Computed values

According to r2SCAN+U, the (110) face of Ca3Mo2O7 (Cc) (terminated by O (out of CaO), with Ca (out of CaO) and MoO3 beneath, from the bulk band edges) has an ionization energy of 3.98 eV.
According to r²SCAN, a random alloy of TaTiAlC (P63/mmc) has an average tantalum–carbon nearest-neighbour (NN) separation of 2.16 Å and an average titanium–carbon nearest-neighbour (NN) separation of 2.12 Å.
According to HSE, O vacancy in La2MoO6 (I41/acd) (site 16e at 0.24 0 0.25) (remark: further charges may be stable) has a (+/2+) CTL above the VBM of 3.34 eV and a (+/2+) CTL below the CBM of 0.66 eV.
Experiment gives PtSb (P63/mmc) a volume of 20.20 Å³/atom (diffraction). According to r²SCAN, NiAs-type PtSb (P63/mmc) has a volume of 20.9 Å³ per atom.
According to r2SCAN with HSE06 band edges, Al on Ti's site in CaHfTi2O7 (P-1) (site 2i at 0.37 0.13 0.75) has a (0/+) CTL above the VBM of 0.33 eV, a (0/+) CTL below the CBM of 4.30 eV, a (-/0) CTL above the VBM of 0.88 eV and a (-/0) CTL below the CBM of 3.75 eV.
According to r2SCAN with HSE06 band edges, v_H in CaHNaO4Si (P2_1) (defect formation energy minimized over growth conditions) has an energy of defect formation with the Fermi level at the gap centre of -0.12 eV.
According to r²SCAN, the (010) face of CaO6Pb2U (P2_1/c) (O-terminated, with O beneath) has a surface relaxation Δz of the outer O atoms (relative to the slab center, outward positive) of -0.15 Å.
At the r2SCAN+rVV10 with HSE06 band edges level, Y_Cd in zincblende cadmium selenide shows a (0/+) CTL above the VBM of 1.51 eV and a (0/+) CTL below the CBM of 0.01 eV.